Computed values

1. γ-Ge3N4 (Fd-3m): MACE-MPA-0 (machine-learned potential) average volume per atom 10.3 A^3/atom
2. trirutile iron tellurate: r2SCAN highest spin moment of any atom 4.110 Bohr magnetons; vs experiment: ordered moment = 4.19 μB (powder, for Fe, 4.2 K, neutron diffraction)
3. Co4Ni3Cu (Pmmm, No. 47): LDA average volume per atom 10.2 A^3/atom
4. HfZr3C3N (R3m, No. 160): AM05 calculated VBM–CBM gap 0.00 eV